revPBE gives tetragonal AlFeNi2 (P4/mmm) (in the Ni2MnFe lattice) a net magnetic moment of 0.8 μB/atom.
HSE predicts that a free-standing 2D crystal of copper tungsten sulfide (Cu2WS4) (uniaxial strain ε_yy = +4%, y in-plane and ⊥ shortest lattice vector) has an electron affinity of 4.0 eV.
GGA-PBEsol predicts that monoclinic O6Si2Sn (C2) ((100) plane strained biaxially by +2.4%) has a calculated smallest direct gap of 3.460 eV.
GGA-PBEsol predicts that cubic BaCaMgO6Te (F-43m) (in the BaSrMgTeO6 lattice) has a lowest optical phonon at the zone centre (negative if imaginary) of -147.9 cm⁻¹, a mean electronic relative permittivity of 3.925, a long-wavelength refractive index (mean over directions) of 1.981 and a birefringence (extraordinary less ordinary index) of 0.000.
When unstrained HgNa2O2 (I4/mmm) is measured, the volume is 15.58 Å³/atom (diffraction). GGA-PBE predicts that tetragonal HgNa2O2 (I4/mmm) ((001) plane strained biaxially by +0.8%) has a volume of 16 Å³/atom.
Experiment gives ZnF2 (P42/mnm) at ambient pressure a band gap of 7.0 eV. GW (G₀W₀@PBEsol) predicts that tetragonal zinc fluoride (under 2.5 GPa) has a calculated smallest direct gap of 7.173 eV.
r²SCAN predicts that a free-standing 2D crystal of Hf2S2Se4Zr (uniaxial strain ε_yy = +2.25%, y in-plane and ⊥ shortest lattice vector) (remark: doubtful) has an ionization energy of 6.1 eV.
PET-OMat-S (machine-learned potential) gives CsCl-type TiZn a bulk modulus of 111 GPa.